anatase titanium dioxide [I41/amd] (+2% [110] uniaxial strain, lateral dimensions fixed) was studied in Buckingham (force field) (remark: without LO-TO splitting), where its highest Γ-point phonon frequency equals 785 1/cm. In the lab, unstrained TiO2 (anatase, I41/amd) shows a highest zone-centre phonon of 639 cm⁻¹ (powder, Raman).
Zn3MgO4 [Pmm2] (+0.8% axial strain in the [100] direction) was studied in r²SCAN (remark: doubtful), where its reciprocal of the direction-averaged inverse hole effective mass equals 0.718 mₑ.
Within GGA-PBEsol, monoclinic KO3Cl (+1.5% shear, axes [100] and [010]) is found to have a lowest zone-center optical phonon frequency (negative if imaginary) of 51.92 1/cm, an average ε∞ of 2.313 and a long-wavelength refractive index n∞ averaged over polarisation directions of 1.521. In experiments on unstrained KO3Cl (monoclinic, P21/m), the refractive index is 1.409 (at 589 nm, lower of two listed indices).
Within PBE+D3(BJ), 1T-HfS2 [P-3m1] (+2.25% shear strain between [1-100] and [0001]) is found to have a lowest zone-center optical phonon frequency (negative if imaginary) of 150.9 1/cm, an average ε∞ of 9.038 and a long-wavelength refractive index n∞ averaged over polarisation directions of 3.006. Measurements on unstrained HfS2 (CdI2 type, P-3m1) find an electronic permittivity of 6.2 (in the basal plane, 298 K, infrared reflectance). Measurements on unstrained HfS2 (P-3m1) find a refractive index of 2.49.
Hf4CN3 [Cmmm] was studied in revTPSS (remark: doubtful: it includes the strain energy of another functional's geometry), where its formation energy from the elements equals -1.73 eV per atom.
zirconium titanate (ZrTiO4) [P-4m2] (at 6 gigapascals) was studied in PET-MAD-S 1.6 (machine-learned potential) (remark: without LO-TO splitting), where its highest Γ-point phonon frequency equals 706 1/cm. As measured, ZrTiO4 (zirconium titanate, Zr/Ti disordered, Pbcn) at ambient pressure has a highest zone-centre phonon of 790 cm⁻¹ (powder, Raman spectroscopy).
Within PBE+D3(BJ), WSSe [P-3m1] (-1.5% axial strain in the [11-20] direction) is found to have an E_strain of 2.939 meV atom⁻¹ and a σ_uniaxial (tensile > 0) of -3.401 GPa.
Within GGA-PBE, zeta′-SnAu5 (-3% axial strain in the [1-100] direction) is found to have an atomic volume of 18.8 Å³/atom. Measurements on unstrained SnAu5 (R32) find a volume of 17.88 Å³/atom (diffraction).
PtMo6Si [Pm-3] was studied in GGA-PBEsol (remark: doubtful), where its density of states N(E) averaged over approximately EF ± 0.2 eV equals 0.436 states/eV per atom.
B3NP2 [Imm2] (+3% biaxial strain in the (100) plane) was studied in PET-OMAD-S (machine-learned potential), where its atomic volume equals 10.0 Å³/atom.
Within SevenNet-0 (machine-learned potential), PbCd3Te4 [R3m] is found to have a c44 of 5.51 GPa, a Poisson's ratio (Voigt–Reuss–Hill average) of 0.389, a polycrystalline longitudinal sound velocity of 2.719 km s⁻¹, a polycrystalline transverse sound velocity of 1.159 km s⁻¹ and a θD^el of 115.2 K.
palladium (Pd) [Fm-3m] (at 3 gigapascals) was studied in PBE+SOC, where its calculated E_gap equals 0.00 eV. Experiment gives Pd (Fm-3m) at ambient pressure a band gap of 0 eV (a metal, no gap).
Within GGA-PBE, Ga2AsSb [R3m] (on the lattice of In2AsSb) is found to have a shear modulus (VRH average) of 21.75 GPa, a modulus of elasticity (Hill average) of 44.29 GPa, a c11 of 44.95 GPa, a c12 of 2.27 GPa, a c13 of -1.24 GPa and a c33 of 48.37 GPa.
Within GGA-PBEsol, WC-type tungsten mononitride is found to have a unit-cell parameter a of 2.845 angstrom, a c-axis length of 2.876 angstrom, a theoretical density of 16.30 g/cm3 and an average nearest-neighbor distance of 2.183 angstrom. As measured, it has a = 2.893, c = 2.826 Å (hexagonal, WC type (Bh), possibly oxygen-containing) and a density of 15940 kg/m³ (hexagonal).
Mg3CdZn2O6 [Cm] (-2% biaxial strain in the (001) plane) was studied in GGA-PBEsol, where its atomic volume equals 12.4 Å³/atom.
Within PW91, Zn2CdS2Te [P3m1] ((11-20) in-plane biaxial strain of -1%) is found to have a calculated E_gap of 0.00 eV.
Cu3Au-type Au3Pd (+3% [001] uniaxial strain, lateral dimensions fixed) was studied in TPSS, where its calculated E_gap equals 0.00 eV.
1T-tin diselenide [P-3m1] was studied in PET-MAD-S 1.6+D3(BJ) (machine-learned potential) (remark: without LO-TO splitting), where its highest Γ-point phonon frequency equals 253 1/cm.
Within GGA-PBEsol, CuO [P63mc] (at 2.5 GPa) (remark: doubtful) is found to have a H − H(P63/mmc) of -128.3 meV atom⁻¹.
Ti3HfO8 [C2/m] ((100) in-plane biaxial strain of -1%) was studied in GGA-PBEsol, where its unit-cell parameter a equals 9.389 angstrom, its lattice parameter b equals 5.968 angstrom, its c-axis length equals 4.607 angstrom, its theoretical density equals 5.790 g/cm3, its average nearest-neighbor distance equals 1.950 angstrom and its distance from titanium to the closest atom in its first coordination shell equals 1.930 angstrom.
Within GGA-PBEsol, HgZnS2 [P63mc] (on the lattice of HgZnSe2) is found to have an average nearest-neighbor distance of 2.485 angstrom and an average S-site bond length (4 nearest neighbors) of 2.554 angstrom.
Within rev-vdW-DF2, Ge2Sn5C5 [P3m1] is found to have a calculated E_gap of 0.00 eV.
copper(I) fluoride (CuF) [P63mc] was studied in SevenNet-l3i5 (machine-learned potential), where its formation energy from the elements equals -0.99 eV per atom.
Within MACE-MPA-0 (machine-learned potential), CoW7 [Im-3m] is found to have a bulk modulus B0 of 303 GPa.